DFT-r2SCAN predicts that wurtzite aluminum antimonide [P6₃mc] has a volume of 29.4 Å³/atom. When AlSb (F-43m) is measured, the volume is 28.86 Å³/atom (diffraction).
DFT-r2SCAN gives calcium disilicide (CaSi₂) [P4₁32] a volume of 21.4 Å³/atom. As measured, CaSi2 (P-3m1) has a volume of 22.25 Å³/atom (diffraction).